We ran DFT-PBE on orthorhombic TiW (space group Cmmm, #65) ((010)-plane biaxial strain: +1.6%) and found that its volume per atom is 16.5 Å³ per atom.
When trigonal Ta2W2MoN5 (space group P3m1, #156) is calculated with DFT-PBEsol (remark: doubtful: the k-mesh, or the interpolation on it, may be too coarse), the DOS near EF (about ±0.2 eV) is 0.389 states/eV per atom.
We ran DFT (r2SCAN) on cubic YNb (space group Pm-3m, #221) (remark: doubtful) and found that its density of states at the Fermi energy is 1.996 states/eV per atom.
When rhombohedral LaFeS3 (space group R3m, #160) (under 6 GPa pressure) is calculated with DFT (LDA), the DOS near EF (about ±0.4 eV) is 0.743 states/eV per atom and the maximum local spin moment is 1.730 μ_B.
Experimentally, Al0.5In0.5P (alloy, F-43m) has a smallest direct gap of 2.61 eV (film, 6e+17 carriers per cm³, p-type cladding layer in laser structure, photoreflectance). We ran DFT-PBE on tetragonal InAlP2 (space group P-4m2, #115) (uniaxially strained by +1.6% along [001]) and found that its computed band-gap energy is 1.57 eV.
We ran DFT-PBEsol on monoclinic In2Au2O3S3 (space group C2, #5) and found that its volume per atom is 17.6 Å³ per atom.
We ran GW (G0W0@PBE) on cubic GeSi7 (space group P-43m, #215) ((001)-plane biaxial strain: -0.75%) and found that its computed Eg^dir is 0.788 eV.
When β-Y2Si2O7 (space group C2/m) (-3% biaxial strain in the (100) plane, other dimensions held) is calculated with DFT (r2SCAN), the E_strained − E_unstrained is 24.25 meV per atom and the mean biaxial stress (tension positive) is -9.871 GPa.
When Na3OI (space group Pm-3m) (-1.2% biaxial strain in the (001) plane) is calculated with RPBE, the E_strained − E_unstrained is 1.116 meV per atom and the mean biaxial stress (tension positive) is -0.644 GPa.
As measured, NaCl (Fm-3m) has a band gap of 8.5 eV. We ran GW (G0W0@PBE) on rock-salt NaCl (space group Fm-3m, #225) and found that its computed Eg^dir is 8.165 eV.
We ran DFT-PBE on PbMgSSe (space group P3m1) and found that its formation energy is -0.86 eV per atom.
When trigonal AuCuSn2 (space group P3m1, #156) ((0001)-plane biaxial strain: -1.2%) is calculated with CHGNet 0.3.0 (machine-learned potential), the volume per atom is 21.4 Å³ per atom.